Simulation summary

La2ZrSn2 (Immm)
functional: DFT-HSE06
formation enthalpy: -0.7 eV atom⁻¹

PbB2F8 (P-3m1)
functional: rev-vdW-DF2
V/N: 13 Å³/atom

L10 NbIr, ε_[001] = -1%, uniaxial
functional: DFT-r2SCAN
V/N: 16 Å³/atom
experimental value: unstrained NbIr (P4/mmm): volume 15.66 Å³/atom (diffraction)

rhombohedral AgZnIn2 (#166)
functional: DFT (LDA)
remark: doubtful
Fermi-surface average of vF: 9.385 10⁵ m/s

trigonal SrCaCu2As2 (#164), ε_[0001] = +1.5%, uniaxial
functional: DFT-r2SCAN
lattice parameter a: 4.197 Å
c lattice constant: 8.379 Å
theoretical density: 5.256 g/cm3
average nearest-neighbor distance: 2.680 Å
minimum first-shell coordination distance d_min of Ca: 3.122 Å
maximum first-shell bond length around calcium: 3.144 Å

tetragonal cadmium cyanamide (#122)
functional: DFT (LDA)
computed smallest direct gap: 2.735 eV

monoclinic AuAg2Se2 (#12), cell parameters taken from AuAg2S2
functional: DFT-HSE06
electronic DOS in a window of about ±0.2 eV centered on the Fermi energy: 0.314 states/eV per atom

α2-trititanium aluminide, (10-10)-plane biaxial strain: +1.2%
functional: r2SCAN-L
V/N: 17 Å³/atom
experimental value: unstrained Ti3Al (P63/mmc): volume 16.72 Å³/atom (300 K, diffraction)

monoclinic Cu3AuAg6 (#5)
functional: DFT-PBEsol
electronic DOS in a window of about ±0.2 eV centered on the Fermi energy: 0.267 states/eV per atom

orthorhombic W3CAs (#63)
functional: DFT-HSE06
remark: without LO-TO splitting
top zone-centre optical mode: 816 1/cm

tetragonal Sr2Rh2GeSi (#99), (001)-plane biaxial strain: -2%
functional: DFT-PBEsol
V/N: 24 Å³/atom

monoclinic ZnCdVN3 (#8)
functional: DFT-PBEsol
effective mass of electrons: 0.87 mₑ

hexagonal TiMoS2Te2 (#187)
functional: DFT (LDA)
V/N: 21 Å³/atom

trigonal IrTeBr (#156)
functional: vdW-DF2
computed smallest direct gap: 1.210 eV

orthorhombic MnPt3Co2 (#25)
functional: DFT-PBEsol
total magnetic moment per atom: 1.3 μ_B/atom

MoRuCoSi3 (Pmm2)
functional: DFT-PBEsol
V/N: 14 Å³/atom

rhombohedral BAl4P4As (#160)
functional: AM05
computed VBM–CBM gap: 0.7 eV

monoclinic Mo5Ru3Ni2 (#8), under 10 GPa
functional: vdW-DF2
electronic DOS in a window of about ±0.2 eV centered on the Fermi energy: 0.921 states/eV per atom

monoclinic La2NSeF (#12)
functional: DFT-HSE06
computed smallest direct gap: 3.319 eV

V7Fe (I4/mmm)
functional: DFT-PBEsol
V/N: 12 Å³/atom

monoclinic C5H6N4O (#4)
functional: r2SCAN+D3(BJ)
V/N: 9 Å³/atom
experimental value: volume 9.37 Å³/atom (295 K, diffraction)

Ti3STe5 (P3m1)
functional: LAK
computed VBM–CBM gap: 0.0 eV

tetragonal Cr5Mo2 (#139)
functional: DFT-r2SCAN
theoretical density: 8.519 g/cm3
average nearest-neighbor distance: 2.508 Å
lattice parameter a: 2.917 Å
c lattice constant: 20.70 Å
average distance from the Mo site to its 13 nearest neighbors: 2.745 Å

trigonal Ni2Pd4Cu3Sn3 (#156), cell parameters taken from Ni2Ag4Cu3Sn3
functional: LAK
electronic DOS in a window of about ±0.4 eV centered on the Fermi energy: 0.516 states/eV per atom

tetragonal Pd5Ag2Te (#107), ε_[001] = -2.4%, uniaxial
functional: DFT-PBEsol
computed VBM–CBM gap: 0.0 eV

D8m pentamolybdenum trisilicide, under 6 GPa
functional: DFT-r2SCAN
V/N: 14 Å³/atom
experimental value: Mo5Si3 (I4/mcm) at ambient pressure: volume 14.17 Å³/atom (diffraction)

K2AgAuS2 (C2/m)
functional: DFT-PBEsol
computed VBM–CBM gap: 2.0 eV

hexagonal La2YScO6 (#187), ε_[0001] = -3%, uniaxial
functional: PET-OMat-S (machine-learned potential)
total energy per atom referenced to zero strain: 16.60 meV atom⁻¹
uniaxial stress (+ tensile, − compressive): -8.991 GPa

tetragonal Ti3Cu4 (#139), ε_[001] = -2.4%, uniaxial
functional: DFT-r2SCAN
lattice parameter a: 3.141 Å
c lattice constant: 19.36 Å
theoretical density: 6.917 g/cm3
average nearest-neighbor distance: 2.578 Å
minimum first-shell coordination distance d_min of Cu: 2.547 Å
maximum first-shell bond length around copper: 3.141 Å
experimental value: unstrained Ti3Cu4 (tetragonal, I4/mmm): a = 3.13, c = 19.94 Å

orthorhombic V2MoO8 (#35), (010)-plane biaxial strain: +1%
functional: PET-OMAD-S (machine-learned potential)
total energy per atom referenced to zero strain: 1.235 meV atom⁻¹
mean in-plane stress σ∥ (positive = tensile): 1.503 GPa

tetragonal CoNi2Si3 (#123)
functional: DFT (LDA)
remark: doubtful: it includes the strain energy of another functional's geometry
formation enthalpy: -0.4 eV atom⁻¹

Sn3GeN2 (P63/mmc)
functional: MACE-MPA-0 (machine-learned potential)
V/N: 18 Å³/atom